{"formula": "orthorhombic SrPbO3", "sg": "Pnma", "xc": "DFT-r2SCAN", "formation energy per atom [eV/atom]": -1.93, "experimental value": "formation enthalpy = -949.4 kJ/mol (powder, 298.15 K, isoperibol solution calorimetry in 6M HCl)"}